At the r²SCAN level, orthorhombic NbFeB (niobium iron boride) in #63 shows a formation energy of -0.52 eV/atom. According to diffusion Monte Carlo on cohesion (with LDA's fixed nodes, against r²SCAN), monoclinic RbCO₂F in #11 has a correction by diffusion Monte Carlo to the cohesive energy of -0.03 eV per atom. At the HSE level, orthorhombic C₄N₄S₃ in #60 shows a computed band gap of 3.59 eV. According to r²SCAN+DMFT at 600 K, paramagnetic, monoclinic La₅V₂O₁₂ (lanthanum vanadium oxide) in #5 has a largest instantaneous local moment along one axis by DMFT of 1.57 μB and a paramagnet's largest lasting local moment along one axis by DMFT of 0.97 μB. According to r²SCAN, tetragonal Ce-Pd-Al compound CePd₂Al₂ in #129 has a shear modulus of 18 GPa and a Young's modulus of 50 GPa. At the r²SCAN+rVV10 level, diamond cubic Si in #227 shows a volume of 20.1 Å³/atom. Experimentally, it has a volume of 20.02 Å³/atom (298 K, diffraction). At the r²SCAN+D4 level, NiAs-type ScTe shows a bulk modulus of 69 GPa. According to r²SCAN, orthorhombic Zr-In-Sn compound ZrInSn in #63 has a shear modulus of 53 GPa and a Young's modulus of 132 GPa. At the r²SCAN level, the (112) facet of monoclinic Fe₁₃Ge₂ (iron germanide) in #12 shows a surface energy of 2.26 J/m2. At the r²SCAN level, hexagonal Nb₃AlC₂ (niobium aluminum carbide) in #194 shows a net magnetic moment of 0.00 μB/atom. According to r²SCAN+U, monoclinic Cs₃Co₂F₉ (cesium cobalt fluoride) in #15 (remark: the magnetic order is undecided) has a net magnetic moment of 0.57 μB/atom. At the r²SCAN+U level, perovskite KVF3 in Pm-3m shows a shear modulus of 38 GPa and a Young's modulus of 97 GPa. At the r²SCAN level, orthorhombic Na-In-Sn compound NaInSn₂ in #19 shows a formation energy of -0.21 eV/atom. At the HSE level, orthorhombic ZnSiN₂ shows a bulk modulus in HSE06 of 213.6 GPa, a shear modulus in HSE06 of 128 GPa and a Young's modulus in HSE06 of 320 GPa. At the r²SCAN level, yavapaiite-type BaTi(PO₄)₂ shows a computed band gap of 3.14 eV. Measurements on BaTi(PO4)2 (phase not stated) find a band gap of 3.8 eV (298 K). At the the RPA on the rivals' mixture (on r²SCAN's orbitals) level, orthorhombic ZrNiSi₂ (zirconium nickel silicide) in #63 shows an energy above the rivals' mixture by the RPA of 30 meV per atom.